{"compound": "titanium dioxide(B)", "system": "(110) surface, film thickness 3.6 Å", "method": "DFT (PBEsol)", "electron affinity [eV]": 4.31, "observed": "TiO2 (phase not stated): electron affinity 4.8 eV (single crystal, (110) face, derived from measured work function minus bulk Fermi level depth, UPS and conductivity)"}
{"compound": "BeCl2", "space_group": "P-3m1", "system": "sheet, 1 layer", "method": "PBE+D3(BJ)", "electron affinity [eV]": 1.69}
{"compound": "trigonal AlGaNP", "space_group": "P3m1", "system": "(11-20) surface, film thickness 5.2 Å", "method": "DFT-LDA", "electron affinity [eV]": 4.35}
{"compound": "trigonal platinum disulfide (PtS2)", "space_group": "P-3m1", "system": "atomically thin sheet, 5 ML", "method": "PBE+D3(BJ)", "electron affinity [eV]": 4.97}
{"compound": "rhombohedral Al4GaAs4Sb", "space_group": "R3m", "system": "(11-20) surface, film thickness 4.1 Å", "method": "DFT (PBE)", "electron affinity [eV]": 3.59}
{"compound": "cubic boron phosphide", "system": "(110) surface, film thickness 6.4 Å", "method": "DFT (PBE)", "electron affinity [eV]": 5.13}
{"compound": "rhombohedral Hf3SSe5", "space_group": "R3", "system": "atomically thin sheet, number of layers: 1", "method": "optB88-vdW", "electron affinity [eV]": 5.21}
{"compound": "Ga2InAsSb2", "space_group": "P3m1", "system": "(11-20) surface, 8.6 Å film", "method": "DFT (PBEsol)", "electron affinity [eV]": 4.00}
{"compound": "Sn2SeS3", "space_group": "P-3m1", "system": "sheet, 2 layers", "method": "vdW-DF-cx", "electron affinity [eV]": 5.28}
{"compound": "anatase-type zirconia", "system": "(001) surface, film thickness 13.3 Å", "method": "optB88-vdW", "electron affinity [eV]": 2.94, "observed": "ZrO2 (phase not stated): electron affinity 2.4 eV"}
{"compound": "rhombohedral AgAuI2", "space_group": "R3m", "system": "(11-20) surface, film thickness 4.6 Å", "method": "DFT (PBE)", "electron affinity [eV]": 3.33}
{"compound": "monoclinic Mo2TeS3", "space_group": "Cm", "system": "atomically thin sheet, number of layers: 1", "method": "PBE0@PBE", "remark": "doubtful", "electron affinity [eV]": 2.89}
{"compound": "GeSiO4", "space_group": "I41md", "system": "(110) surface, 4.3 Å film", "method": "DFT (PBEsol)", "electron affinity [eV]": 5.58}
{"compound": "Sc3AlN4", "space_group": "R-3m", "system": "(11-20) surface, 6.3 Å film", "method": "DFT (PBE)", "electron affinity [eV]": 2.54}
{"compound": "rhombohedral MgGaInO4", "space_group": "R3m", "system": "(11-20) surface, film thickness 5.0 Å", "method": "DFT-LDA", "electron affinity [eV]": 4.39}
{"compound": "CaFCl", "space_group": "P63/mmc", "system": "(11-20) surface, 3.9 Å film", "method": "DFT (PBE)", "electron affinity [eV]": 2.64}
{"compound": "orthorhombic GeSi3", "space_group": "Pmc21", "system": "(010) surface, 13.4 Å thick hydrogen-passivated film", "method": "r2SCAN meta-GGA", "electron affinity [eV]": 3.64}
{"compound": "molybdenum disulfide (MoS2)", "system": "neutral vacant Mo site (Vac(Mo)) in a sheet, supercell of 36 atoms", "method": "HSE06 hybrid DFT", "electron affinity [eV]": 5.45}
{"compound": "beta-lithium gallate", "system": "(100) surface, film thickness 10.8 Å", "method": "DFT-LDA", "electron affinity [eV]": 4.12}
{"compound": "Si4H", "system": "sheet", "method": "DFT (PBE)", "electron affinity [eV]": 3.73}
{"compound": "rhombohedral In2PSb", "space_group": "R3m", "system": "(11-20) surface, film thickness 4.4 Å", "method": "RPBE", "electron affinity [eV]": 3.22}
{"compound": "stishovite (SiO2)", "space_group": "P42/mnm", "system": "(100) surface, 8.5 Å film", "method": "DFT-LDA", "electron affinity [eV]": 4.22, "observed": "SiO2 (amorphous): electron affinity 0.9 eV (300 K, approximate)"}
{"compound": "tetragonal antimony oxybromide (SbOBr)", "space_group": "P4/nmm", "system": "atomically thin sheet, number of layers: 1", "method": "PBE+rVV10L", "electron affinity [eV]": 4.99}
{"compound": "orthorhombic LiSbF2Br2", "space_group": "Pmn21", "system": "(100) surface, film thickness 3.9 Å", "method": "DFT (PBEsol)", "electron affinity [eV]": 3.77}
{"compound": "Bi2Te3", "space_group": "R-3m", "system": "sheet, 2 layers", "method": "DFT-LDA", "electron affinity [eV]": 4.70, "observed": "Bi2Te3 (R-3m): electron affinity 5.2 eV"}
{"compound": "wurtzite AlSb", "space_group": "P63mc", "system": "(11-20) surface, 4.4 Å film", "method": "PBE+D3(BJ)", "electron affinity [eV]": 3.76, "observed": "AlSb (zincblende, F-43m): electron affinity 3.65 eV"}
{"compound": "Sb2Se3", "space_group": "Pnma", "system": "sheet, 1 layer", "method": "DFT-LDA", "electron affinity [eV]": 4.60, "observed": "Sb2Se3 (Pnma): electron affinity 4.15 eV"}
{"compound": "tetragonal VHfO4", "space_group": "I41md", "system": "(110) surface, film thickness 4.7 Å", "method": "r2SCAN meta-GGA", "electron affinity [eV]": 4.85}
{"compound": "WMoO6", "space_group": "Pmn21", "system": "sheet, 1 layer", "method": "DFT-LDA", "remark": "doubtful", "electron affinity [eV]": 7.37}
{"compound": "rhombohedral indium monosulfide (InS)", "space_group": "R3m", "system": "atomically thin sheet, 4 ML", "method": "PBE+D3(BJ)", "remark": "doubtful", "electron affinity [eV]": 4.87}
{"compound": "R8 germanium", "space_group": "R-3", "system": "(10-10) surface, 3.6 Å thick hydrogen-passivated film", "method": "DFT (PBEsol)", "electron affinity [eV]": 3.16}
{"compound": "rock-salt strontium telluride", "system": "(110) surface, film thickness 11.7 Å", "method": "HSE06@PBE", "electron affinity [eV]": 2.31, "observed": "SrTe (Fm-3m): electron affinity 2.4 eV (temperature dependence of conductivity and thermionic emission)"}